{"compound": "Lu2(CN2)3", "space_group": "#12", "method": "r²SCAN", "cell volume per atom [Å^3/atom]": 12.0, "lab value": "Lu2(CN2)3 (R32): volume 15.16 Å³/atom (293 K, diffraction)"}
{"compound": "Cu2Fe2Mo3O12", "space_group": "#60", "method": "r2SCAN+U", "K_0 [GPa]": 66}
{"compound": "Zr2CN", "space_group": "#166", "method": "PBEsol", "K_0 [GPa]": 253}
{"compound": "Ir2ZnTe (001)", "space_group": "#129", "method": "r²SCAN", "electron work function [eV]": 4.04}
{"compound": "NaTaN2", "space_group": "#59", "method": "r2SCAN+rVV10", "cell volume per atom [Å^3/atom]": 11.7}
{"compound": "Y11AuGa20O48", "space_group": "#5", "method": "r2SCANh", "theoretical band-gap energy [eV]": 2.89}
{"compound": "La3Ni6Zn5", "space_group": "#71", "method": "r²SCAN", "magnetic moment [μB per atom]": 0.00}
{"compound": "AgSnSbTe3 (01-12)", "space_group": "#156", "system": "another termination", "method": "r²SCAN", "surface formation energy [J/m²]": 0.26}
{"compound": "MnIn4ON4", "space_group": "Cmc21", "method": "r2SCAN+rVV10", "cell volume per atom [Å^3/atom]": 15.0}
{"compound": "orthorhombic LaInO3", "space_group": "#62", "method": "r²SCAN", "E_f [eV/atom]": -2.81}
{"compound": "Nd4Si2PO8Cl", "space_group": "P21/m", "method": "r²SCAN", "K_0 [GPa]": 86}
{"compound": "V2Re", "space_group": "#139", "system": "compare: mixture", "method": "BEEF-vdW against the same mixture relaxed again", "BEEF-vdW energy relative to the mixture of competing phases [meV/atom]": -10}
{"compound": "NaZr6Al6C9Sb2", "space_group": "#164", "method": "r2SCAN+rVV10", "dominant facet family's share of the equilibrium crystal shape (ECS) area [%]": 59, "elongation of the equilibrium morphology": 1, "equilibrium crystal shape (ECS) sphericity Ψ": 0.74}
{"compound": "Ce6Cu2ZrO16", "space_group": "#70", "method": "r2SCAN+U", "mass density [g/cm^3]": 6.83, "ΔE vs. competing phases [meV/atom]": 77}
{"compound": "NdSI", "space_group": "#129", "method": "r2SCAN+rVV10", "remark": "4f moments left out", "magnetic moment [μB per atom]": 0.00}
{"compound": "Ba4Be3SiO6N2", "space_group": "#53", "method": "r2SCAN+rVV10", "cell volume per atom [Å^3/atom]": 13.4}
{"compound": "RaCu2TiS4", "space_group": "#152", "method": "r2SCAN+rVV10", "shear modulus [GPa]": 26, "Young's modulus E [GPa]": 70}
{"compound": "NiRu7B16 (110)", "space_group": "#44", "system": "without spin polarization", "method": "r²SCAN", "surface formation energy [J/m²]": 1.95}
{"compound": "Sc4GaS5", "space_group": "#166", "method": "r²SCAN", "cell volume per atom [Å^3/atom]": 18.9}
{"compound": "orthorhombic Cu3AsS4 (010)", "method": "r²SCAN", "surface formation energy [J/m²]": 0.29}
{"compound": "Al12C5S8", "space_group": "#82", "system": "P-for-S substitution (P_S)", "method": "r2SCAN+rVV10, against HSE06's band edges", "acceptor transition level of the dopant relative to the valence-band maximum [eV]": 0.89, "min(E_T − E_V, E_C − E_T) for the deepest defect level [eV]": 0.89}
{"compound": "CaF2-type CoSi2", "method": "r2SCAN with the RPA's correction", "average vacancy-set energy with RPA correction [eV]": 1.57}
{"compound": "Rb2NaLiCa4I12", "space_group": "C2/m", "method": "r²SCAN", "mass density [g/cm^3]": 3.53, "ΔE vs. competing phases [meV/atom]": 16, "cohesive energy (E_coh) [eV/atom]": 3.12}
{"compound": "MgCdAuI5", "space_group": "C2/m", "system": "ion: Mn2+", "method": "r2SCAN+U, scaled to measurement", "Mn²⁺ emission energy (r2SCAN+U) [eV]": 1.75}
{"compound": "NaNO3", "space_group": "#11", "method": "r2SCAN+rVV10", "magnetic moment [μB per atom]": 0.00}
{"compound": "Mg3In4Ga", "space_group": "I4/mmm", "method": "r²SCAN", "shear modulus [GPa]": 13, "Young's modulus E [GPa]": 35}
{"compound": "rock-salt CaTe", "space_group": "Fm-3m", "method": "r²SCAN", "K_0 [GPa]": 40, "lab value": "bulk modulus 41.8 GPa (high-pressure X-ray diffraction)"}
{"compound": "Ta5Ge3B", "space_group": "#193", "method": "r²SCAN", "magnetic moment [μB per atom]": 0.00}
{"compound": "Ba5Ta4O15", "space_group": "C2/m", "method": "HSE06", "cell volume per atom [Å^3/atom]": 14.7, "lab value": "Ba5Ta4O15 (P-3m1): volume 14.29 Å³/atom (298 K, diffraction)"}
{"compound": "Ba2Si3O8", "space_group": "#14", "method": "r²SCAN", "K_0 [GPa]": 56}
{"compound": "Mg2ZnO3", "space_group": "#12", "method": "r²SCAN", "shear modulus [GPa]": 108, "Young's modulus E [GPa]": 268}
{"compound": "Lu2Ge2Se5", "space_group": "#164", "method": "HSE06", "theoretical band-gap energy [eV]": 1.17}